According to r²SCAN, the (10-10) trigonal F₃Pd surface (P321) (10.9 Å film) has a work function Φ of 8.18 eV.

At the r²SCAN level, the In_Ge defect in Hg2CuTi-type CoGeMn₂ (1 in 8) (remark: doubtful: the run may have ended in a false, metastable or unconverged electronic or spin state) shows a ΔE_sub of 0.22 eV.

According to sX-LDA, antiperovskite Cu₃NPd has a density of electronic states g(E) within roughly 0.4 eV on either side of the Fermi level of 0.040 states/eV per atom.

At the PBEsol level, monoclinic Ag₂S₃TeY₂ (Cm) shows a compression modulus of 66 GPa.

At the r²SCAN level, AgInSe2 (Pna21) shows a volume per atom of 28.1 Å3/atom. Measurements on AgInSe2 (I-42d) find a volume of 27.27 Å³/atom (diffraction).

According to HSE06, rhombohedral BiLuO₃ (R3c) has a theoretical bandgap energy of 4.42 eV.

According to HSE06, the (010) monoclinic AgHg₂InS₄ surface (Cm) (10.3 Å film) has a theoretical direct gap Eg,dir of 1.768 eV.

According to HSE06, a neutral Pd-on-Pt antisite in Pt2Pd7 (P-62m) (27-atom cell) has a density of electronic states g(E) within roughly 0.4 eV on either side of the Fermi level of 1.252 states/eV per atom.

According to rev-vdW-DF2, the B_C defect in monoclinic CGe₂La₂Ru₂ (C2/m) (1 in 4) has a density of electronic states g(E) within roughly 0.4 eV on either side of the Fermi level of 0.501 states/eV per atom.

At the PBEsol level, tetragonal FeGeSc (P4/nmm) shows a unit-cell edge length a of 3.744 Å and a cell length c of 6.617 Å.

According to SevenNet-l3i5 (machine-learned potential), the (111) cubic CrRh₃ surface (Pm-3m) (8.6 Å film) has a surface formation energy of 1.91 J m-2.

At the PBEsol level, rhombohedral BaO₈Se₂Sr (R-3) shows an enthalpy of formation of -1.73 eV atom⁻¹.

At the r²SCAN level, the Si_Se defect (next to 2 Cu and 2 Ge) in orthorhombic Cu₂GeSe₃ (1 in 15) shows a density of electronic states g(E) within roughly 0.4 eV on either side of the Fermi level of 0.262 states/eV per atom.

According to r²SCAN, the (101) surface of Ru4FeIr4 (I4/mmm) (3.4 Å film) (remark: doubtful) has a surface formation energy of 3.03 J m-2.

At the r²SCAN level, the Pd_In (q = 0) defect (4-fold site) in orthorhombic Ba₂In₃Pd₄Zn (C222) (30-atom cell) shows a mean outward relaxation of the nearest neighbours around the defect of 0.006 Å and a largest host-atom relaxation distance of 0.163 Å.

According to PBEsol, the Co_Fe defect in monoclinic FeSc₃Si₃ (C2/m) (1 in 6) has a ΔE_sub of -0.36 eV.